Simulation summary

The (201) facet of strontium cadmium oxide (SrCd3O4) (space group Cmmm) was studied in r2SCAN+rVV10, where its electron affinity at the semilocal level equals 3.88 eV and its depth of the valence band maximum below the vacuum level in semilocal DFT equals 4.54 eV. Within r2SCAN, a neutral missing scandium atom (v(Sc)) in X2-Sc2SiO5 is found to have a ΔM_tot per vacancy of 1 Bohr magnetons. barium erbium telluride (BaEr2Te4) (space group Pnma) was studied in DD-r2SCANH (remark: 4f levels left out), where its theoretical band gap equals 1.65 eV. Within r2SCAN, iron germanide (FeGe53) (space group F-43m) is found to have an atomic volume of 22.8 Å³/atom. Within r2SCAN, the (210) surface of TiCuSi (space group Pnma) is found to have an electron work function of 4.58 eV. Within HSE06, chalcopyrite AgGaSe2 (space group I-42d) is found to have a theoretical band gap of 1.44 eV. Experimentally, it has a band gap of 1.79 eV. The (112) facet of LaRh2B2N (space group I4/mmm) was studied in RPA, on RPBE's structures, where its adsorption energy of CO in the random phase approximation equals -1.88 eV. Within r2SCAN, the Li-Mg-Cu compound Li2Mg6Cu (space group P-62m) is found to have a density of 2.07 g/cm^3, an E_hull (compound itself excluded from the hull) of 45 meV/atom, a cohesive energy of 1.95 eV per atom and an electronic density of states at the Fermi level N(E_F) of 0.41 per eV per atom. the Nb-Ni-Bi compound Nb4NiBi2 (space group I4/mcm) was studied in r2SCAN, where its atomic volume equals 19.9 Å³/atom. TlGe3SbTe5 (space group Cm) was studied in r2SCAN+rVV10, where its density equals 6.61 g/cm^3, its E_hull (compound itself excluded from the hull) equals 41 meV/atom and its cohesive energy equals 3.08 eV per atom. V3Cr3C (space group Fd-3m) was studied in r2SCAN, where its theoretical band gap equals 0.00 eV. Within r2SCAN, the (120) facet of barium lanthanum aluminum oxide (BaLaAlO4) (space group P2_12_12_1) is found to have a specific surface energy of 1.05 J m-2. Within the study of a defect (r2SCAN+rVV10, against HSE06's band edges), an interstitial hydrogen atom (H(i)) in ordered GaSb0.25As0.75 (space group P-43m) is found to have an E_form (mid-gap Fermi level, growth conditions favoring the defect) of 1.92 eV. Within r2SCAN, the (001) facet of lithium strontium tin oxide (Li2SrSnO4) (space group I-42m) is found to have an ionisation energy of 5.38 eV. Ca2CdP2 (space group Cmc21) was studied in HSE06, where its theoretical band gap equals 2.01 eV. As measured, it has an optical gap of 1.98 eV (at an unstated temperature, by optical measurements). Within r2SCAN+rVV10, against HSE06's band edges, an interstitial sulfur atom (S(i)) in CdIn4As4Se (space group R3m) is found to have a depth of the donor charge transition level from the CBM of 0.34 eV and a deepest defect level measured from the nearest band edge of 0.10 eV.